- LaBiFe2O6 (space group R3): DFT-PBEsol (remark: doubtful) ΔH_f -1.86 eV per atom
- Co1 Pd2 Pt1 Si4 (space group Pm, monoclinic), [010] axis strained uniaxially by +1%: MACE-MPA-0 (machine-learned potential) strain energy E_s 0.363 meV/atom, σ (uniaxial, tension positive) 0.830 GPa
- cubic Ba2BiTaO6 (space group Fm-3m, cubic), [001] axis strained uniaxially by +0.75%: HSE06@PBE computed band gap 3.85 eV; vs experiment: Ba2BiTaO6 (R-3): band gap 3.2 eV (film, 40 nm, optical absorption)
- ordered Hf0.25Ti0.75Ge0.5Si1.5 (space group P2, monoclinic), biaxial ε_∥ = +1.5%, (001) plane: MACE-MPA-0 (machine-learned potential) average volume per atom 15.5 Å3/atom
- Ge6 Nd1 Ni6 (space group Cmcm, orthorhombic): DFT-PBE average volume per atom 14.3 Å3/atom
- C1 Si1 (space group P6_3/mmc, hexagonal): GFN1-xTB (tight binding) relative total energy (P3m1 phase taken as zero) 855.9 meV/atom
- ordered HgTe0.5S0.5 (space group R-3m, rhombohedral): PW91 DOS near E_F (about ±0.2 eV) 0.511 states/eV per atom, average electron speed at the Fermi level 5.780 10⁵ m/s
- Ga2 S2 Se2 Zn1 (space group C2, monoclinic): HSE06@PBE computed band gap 2.77 eV
- rock-salt GeSe (space group Fm-3m, cubic): DFT-PBEsol ρ_calc 5.856 g/cm^3, mean distance to the closest neighbouring atom 2.780 Å, lattice parameter along the a axis 5.561 Å, Se-site bond length averaged over the 6 nearest neighbours 2.780 Å; vs experiment: a = 5.73 Å (high-temperature cubic B1); GeSe (orthorhombic, Pnma): density 5.52 g/cm³
- Cu1 La1 Nb2 O7 (space group I-4m2, tetragonal): SevenNet-l3i5 (machine-learned potential) (remark: without LO-TO splitting) ω_max(Γ) 766 cm⁻¹
- Mg2Cd2TeSe3 (space group R3m), on the lattice of Mg2Zn2TeSe3: DFT-PBEsol mean distance to the closest neighbouring atom 2.518 Å, Cd-site bond length averaged over the 4 nearest neighbours 2.574 Å
- Hf1 N3 Ti1 Zr1 (space group P-3m1, trigonal), P-3m1 atomic arrangement with 0% mixed pairs: MACE-MPA-0 (machine-learned potential) ΔH_f -1.75 eV per atom
- Ir1 Si1 (space group P2_13, cubic): MACE-MPA-0 (machine-learned potential) average volume per atom 13.2 Å3/atom; vs experiment: Ir1 Si1 (Pnma): volume 13.99 Å³/atom (diffraction)
- Bi1 Ge1 Sb1 Te4, two-dimensional structure: DFT-PBE harmonic mean of the directional hole effective masses 0.436 m_e
- wurtzite InN: DFT (r2SCAN) (remark: without LO-TO splitting) ω_max(Γ) 572 cm⁻¹; vs experiment: InN (F-43m): highest zone-centre phonon 457 cm⁻¹ (film, Raman scattering)
- ordered BaZr0.5Ti0.5O3 (space group Fm-3m, cubic), at 7.5 GPa: DFT-PBE electron effective mass 0.61 m_e